Computed values

At the HSE03 level, a vanadium substitutional on In in tetragonal AgInSe2 (substitution level 1/8) shows a calculated max. energy gap near E_F of 1.099 eV, a calculated gap between the highest occupied and lowest unoccupied levels of 1.099 eV, a net spin magnetic moment per cell of 2 μ_B and a maximum spin magnetic moment on a single atom of 1.912 μ_B. As measured, undoped AgInSe2 (I-42d) has a band gap of 1.24 eV (single crystal, 80 K, optical absorption edge). At the r2SCAN meta-GGA level, the point defect V_{Si}^× (site 1 of 3) in La2Rh3GaSi4 [P-4m2] (30-atom supercell, referenced to the pure elements) shows a defect formation energy of 1.9 eV. At the r2SCAN meta-GGA level, Sc2Mn2PbSi [Imma] shows a calculated band gap of 0.0 eV. According to DFT-LDA, the point defect Ir_{Rh} in ScRh2Ni [P4/mmm] (substitution level 1/16) has an electronic density of states near the Fermi level (within about 0.4 eV) of 1.088 states/eV per atom.